{"compound": "Cu3CoO4", "space_group": "Pmma", "method": "r2SCAN+U", "computed bandgap energy [eV]": 0.9}
{"compound": "Hg5Ga2Si2Te11", "space_group": "P1", "method": "r2SCAN meta-GGA", "computed bandgap energy [eV]": 1.2}
{"compound": "LiCuAl2Se4", "space_group": "#82", "method": "HSE06 hybrid DFT", "computed bandgap energy [eV]": 3.0}
{"compound": "Tl2SrTa2O7", "space_group": "#12", "method": "HSE06 hybrid DFT", "computed bandgap energy [eV]": 2.7}
{"compound": "KMgBi", "space_group": "P4/nmm", "method": "DD-r2SCANH with spin-orbit coupling", "computed bandgap energy [eV]": 0.9, "measured": "band gap 0.02 eV (single crystal, 5.2 K, scanning tunnelling spectroscopy)"}
{"compound": "Y(OH)2Cl", "space_group": "P21/m", "method": "DD-r2SCANH with spin-orbit coupling", "computed bandgap energy [eV]": 7.7}
{"compound": "Pb2SnF6", "space_group": "#8", "method": "HSE06 hybrid DFT", "computed bandgap energy [eV]": 4.2}
{"compound": "tetragonal bismuth(III) oxybromide", "method": "r2SCANh", "computed bandgap energy [eV]": 3.2, "measured": "band gap 2.92 eV (experimental value quoted from Springer Materials)"}
{"compound": "Ca2HgSi", "space_group": "#225", "method": "r2SCAN meta-GGA", "computed bandgap energy [eV]": 0.0}
{"compound": "RbTlBr3", "space_group": "#11", "method": "HSE06 hybrid DFT", "computed bandgap energy [eV]": 2.9}
{"compound": "ReO3-type CaHfF6", "method": "DD-r2SCANH with spin-orbit coupling", "computed bandgap energy [eV]": 13.7}
{"compound": "Li2HfI6", "space_group": "P-31m", "method": "HSE06 hybrid DFT", "computed bandgap energy [eV]": 2.6}